Calculated properties

## gray antimony (Sb), (11-20) biaxial strain, ε = -1%
HSE12 results
atomic volume: 30.8 Å^3/atom
observed: unstrained Sb (R-3m): volume 30.20 Å³/atom (diffraction)

## copper indium telluride (CuInTe2) [No. 160]
PBEsol+D3(BJ) results
atomic volume: 28.4 Å^3/atom
observed: CuInTe2 (I-42d): volume 29.33 Å³/atom (diffraction)

## ZnGaAlSe3Te [No. 1]
LDA results
atomic volume: 24.3 Å^3/atom

## CsRbLa2O4 [No. 187]
MS-PBEl results
atomic volume: 20.9 Å^3/atom

## BaHfSiO5 [No. 15]
SevenNet-0+D3(BJ) (machine-learned potential) results
atomic volume: 14.3 Å^3/atom

## Ti3C [No. 65]
optPBE-vdW results
atomic volume: 14.7 Å^3/atom

## LaW2SiGeC [No. 99]
LDA results
atomic volume: 16.0 Å^3/atom

## Cd2Hg2SeS2Te [No. 6], uniaxially strained by -1% along [010]
r²SCAN results
atomic volume: 28.7 Å^3/atom

## Ba3GaO [Pm-3m]
r²SCAN results
atomic volume: 32.0 Å^3/atom

## BaInSnH [No. 156]
PBEsol results
atomic volume: 25.4 Å^3/atom

## ScZnIn2 [No. 123]
WC results
atomic volume: 19.8 Å^3/atom

## CaY3Pt4Mg2 [No. 5]
PET-OMAD-S (machine-learned potential) results
atomic volume: 21.1 Å^3/atom

## half-Heusler ScAuSn [No. 216]
PET-OMAD-S (machine-learned potential) results
atomic volume: 22.0 Å^3/atom
observed: volume 22.04 Å³/atom (diffraction)

## Os3As2 [No. 164]
rev-vdW-DF2 results
atomic volume: 15.7 Å^3/atom

## Ba3TiZr2O9 [P-3m1]
r²SCAN results
atomic volume: 14.1 Å^3/atom

## LaCu2Ag3 [P6/mmm]
PBEsol results
atomic volume: 18.4 Å^3/atom

## PdPt [No. 166]
PET-OMat-S (machine-learned potential) results
atomic volume: 15.4 Å^3/atom

## LuSF [No. 129]
vdW-DF-cx results
atomic volume: 15.1 Å^3/atom
observed: LuSF (R-3m): volume 18.72 Å³/atom (diffraction)

## Ca2AuMg [No. 123]
HSE06 results
atomic volume: 27.2 Å^3/atom

## BaCd2Sb [No. 99]
AM05 results
atomic volume: 31.7 Å^3/atom

## Sr2Cu2GeSi [No. 99]
PET-OMat-S (machine-learned potential) results
atomic volume: 22.4 Å^3/atom

## zinc silicon phosphide (ZnSiP2) [No. 33]
PET-MAD-S 1.6 (machine-learned potential) results
atomic volume: 19.0 Å^3/atom

## SrAg2In [No. 216]
rSCAN results
atomic volume: 24.2 Å^3/atom

## Cd2Zn2STe3 [No. 6]
Stillinger-Weber (force field) results
atomic volume: 28.5 Å^3/atom